Simulation summary

Crystal, Space group, System, Theory, Remark, Result, lab value
rhombohedral LaAlO3, R-3c, -, r2SCAN meta-GGA, -, formation energy from the elements -3.6 eV atom⁻¹, "formation enthalpy = -1801.6 kJ/mol, or -3.7345 eV/atom (perovskite, 298 K)"
GeHg2O4(010) slab, #15, -, r²SCAN+rVV10, -, depth of the valence band maximum below the vacuum level in semilocal DFT 7.31 eV; semilocal electron affinity χ = E_vac − E_C 5.71 eV, -
Mg-doped CuAlO2 (10^17.5 cm⁻³) grown at 1100 °C with an anion share of 1 and a Cu share of 1, -, -, VASP (PBEsol with hybrid band edges), -, supersaturation expressed as a chemical potential difference -0.874 eV, -
SnICl, P4/nmm, -, HSE06 hybrid DFT, -, computed electronic band gap 2.9 eV, -
Ca3Mg4Ge4, Immm, (121) surface, r2SCAN meta-GGA, -, γ_surf 0.8 J/m2, -
"BN: monolayer hexagonal BN with 2 C and 1 Si added, and 1 B and 1 N removed, structure 67250f", -, -, our DFT code (PBEsol), -, E − E_initial -0.25 eV, -
rooseveltite (AsBiO4), -, -, r2SCAN meta-GGA, -, ρ 7.14 g cm⁻³; E_compound − E_competing phases -135 meV atom⁻¹; energy of cohesion 4.18 eV atom⁻¹, "density = 7.14 g/cm³ (monoclinic, 298 K)"
AsB4P3, #215, -, HSE06 hybrid DFT, -, computed smallest direct gap 1.91 eV, -
HgLi2O2, #139, -, HSE06 hybrid DFT, -, computed electronic band gap 2.1 eV, -
PbThF8, P-1, -, r2SCAN meta-GGA, -, net magnetic moment μ 0.0 μB per atom, -
F8HgMgRb4, #65, -, r²SCAN+rVV10, -, formation energy from the elements -2.9 eV atom⁻¹, -
S3TaTl, #62, -, r²SCAN+rVV10, -, cell volume per atom 23 A^3/atom, volume = 22.97 Å³/atom (diffraction)
chalcopyrite AgAlTe2, -, -, r²SCAN+rVV10, -, ρ 5.35 g cm⁻³; E_compound − E_competing phases -32 meV atom⁻¹; energy of cohesion 3.38 eV atom⁻¹, -
Cu2LaP2, #139, -, r2SCAN meta-GGA, -, cell volume per atom 17 A^3/atom, -
CdSO4, I-42m, -, r2SCAN meta-GGA, -, ρ 4.85 g cm⁻³; energy of cohesion 4.08 eV atom⁻¹, "CdSO4 (orthorhombic, Pmn21): density = 4.691 g/cm³"
10 µm thick 4H-C layer doped at 5 × 10¹⁶ cm⁻³, -, -, VASP (PBE), an upper limit, log10 tunnel current at BV -20 A/cm², -